Computed values

- Be2CdZnTe4 in P3m1: SevenNet-0 (machine-learned potential) VRH shear modulus G 13.91 GPa, Young's modulus E in the Hill approximation 37.82 GPa, C11 62.27 GPa, C12 36.62 GPa, C13 31.23 GPa, C33 81.61 GPa
- MoN in P63/mmc, +0.5% uniaxial strain along [0001]: r²SCAN lowest optical-branch frequency at the BZ center (negative for an imaginary mode) 112.0 cm⁻¹
- ScCuS2 in R3m: r²SCAN lowest optical-branch frequency at the BZ center (negative for an imaginary mode) 75.86 cm⁻¹, relative permittivity ε_r (electronic contribution, averaged over directions) 9.055, Tr(κ_L)/3 at 300 K 2.223 W/mK, in-plane (⊥ c) lattice thermal conductivity at 300 K 2.465 W/mK, c-axis lattice thermal conductivity at 300 K 1.738 W/mK, direction-averaged lattice contribution to the thermal conductivity at 300 K with every element isotopically pure 2.228 W/mK
- AlNbO4 in P2/c: OFR2 formation energy -2.92 eV atom⁻¹
- ZrTiS6 in Pm: DFT-LDA computed band gap E_g 0.50 eV
- NaIn2GaI4 in P2/m: r²SCAN (remark: without LO-TO splitting) ω_max(Γ) 124 cm⁻¹
- Sc3Ru2Cu in P4/mmm, at the lattice parameters of Ti3Ru2Cu: GGA-PBEsol product of resistivity and electron mean free path along the c direction 7.946 10⁻¹⁶ Ω m²
- Mg2InSc3Cu6 in Immm: PET-OMat-S (machine-learned potential) volume 16.4 Å³/atom
- TiWB in Cmcm: PET-MAD-S 1.6 (machine-learned potential) bulk modulus B_0 203 GPa
- AgCuTl2S4 in I-42m: r²SCAN lattice parameter along the a axis 5.822 Å, c lattice constant 11.29 Å, calculated density 6.147 g/cm3, average nearest-neighbor distance ⟨d_NN⟩ 2.393 Å, smallest first-neighbour distance of thallium 2.588 Å, longest Tl bond length in the first coordination shell 2.588 Å
- FeGe in Pm-3m: HSE volume 11.4 Å³/atom [measured: FeGe (P213): volume = 12.89 Å³/atom (diffraction)]
- Li2AlBSe4 in I-4: HSE computed band gap E_g 3.47 eV